Calculated properties

Task: estimate the r2SCAN result for BaMg4Si2 (Cmmm).
Answer: shear modulus μ 40 GPa and elastic modulus 94 GPa

Q: What does r²SCAN, for the best-conducting or the mean polarisation give for Ga$_3$PdSr (No. 63)?
A: The first plasmon energy E$_p$ (best-conducting or mean polarisation) is 12.49 eV.

Task: estimate the r²SCAN+rVV10 result for Ho$_5$PbTe$_4$ (No. 87).
Answer: volume per atom 28.6 Å³/atom

Task: estimate the anisotropic Eliashberg theory in r²SCAN result for Mo$_2$Zr$_2$C$_3$ (No. 166).
Answer: anisotropic Eliashberg T$_c$ (r2SCAN) 8.3 K

Q: What does r2SCAN give for ZnCaSi (No. 194)?
A: The bulk resistivity at room temperature is 47.4 uOhm cm.

Task: estimate the a Pourbaix diagram (r²SCAN+rVV10, with tabulated energies of ions and oxides) result for Ca2InN (Cmcm) (pH: 7).
Answer: thermodynamic driving force for aqueous decomposition at pH 7 and a potential of 1.23 V 4.42 eV atom⁻¹, mole fraction of constituent elements other than O and H leached or evolved as gas at 1.23 V, pH 7 75 % and volume of O-bearing solid corrosion products normalized to the volume of material consumed (pH 7, 1.23 V) 0.7

Task: estimate the Boltzmann equation in the hybrid HSE06, with Ge's mass set to 24.3 result for SnMg$_2$GeN$_4$ (No. 7) (temperature: 300, grain: 20, mass of: Ge, mass: 24.3).
Answer: HSE06 mean phonon thermal conductivity κ$_{ph}$ from the Boltzmann transport equation for 20 nm grains at 300 K with the mass of one atomic species altered 5.91 W/(m K)

Task: estimate the r2SCAN result for famatinite-type Cu$_3$AsSe$_4$.
Answer: r2SCAN square-wire resistivity ρ (w = 8 nm, T = 300 K, any SOC correction included) 126.0 uOhm cm, r2SCAN Drude scattering time τ of electrons at 300 K, including any SOC correction 20.0 fs, ρ$_{ph}$(77 K) from Ziman's formula (r2SCAN, with any SOC correction) 13.03 uOhm cm, unscreened free-carrier plasma energy (r2SCAN meta-GGA, any SOC correction included) 1.87 eV, phonon-limited TCR at 300 K (r2SCAN, including any SOC correction) 0.352 % per K and r2SCAN electrical resistivity anisotropy ratio (max/min, including any SOC correction) 1.23

Task: estimate the anisotropic Eliashberg theory in PBEsol result for Pd$_5$La (No. 191).
Answer: T$_c$ (aniso. Eliashberg) 1.6 K

Task: estimate the r2SCAN result for IrSc$_2$O$_6$ (No. 136).
Answer: max. atomic moment 1.10 μB, μ$_{0M}$ 0.00 T and energy by which FM order is favored over the best competing order -67 meV per magnetic atom

Q: What does AMSET without the carriers' screening of phonons (r²SCAN's bands fitted to HSE06's, with spin-orbit coupling) give for aluminum tantalate (No. 12)?
A: The POP share of the total hole scattering rate at 600 K (pure crystal) is 97 %, the p-type power factor anisotropy at 600 K (AMSET, best-axis peak over worst-axis value at the same doping) is 2.1, the peak thermoelectric power factor (PF) for holes along the most favorable axis calculated with AMSET at 600 K is 3.7 μW/(cm K²), the AMSET-predicted p-type electrical conductivity at a carrier density of 10¹⁹ cm⁻³ and T = 600 K is 1 S/cm and the AMSET-calculated mobility at 600 K for a hole concentration of 10¹⁹ cm⁻³ is 1 cm2/V·s.

Task: estimate the r2SCAN result for Hf$_4$UN$_6$ (No. 63).
Answer: max. atomic moment 1.79 μB, μ$_{0M}$ 0.00 T, absolute value of the spin polarization at E$_F$ 0.00 % and energy by which FM order is favored over the best competing order -26 meV per magnetic atom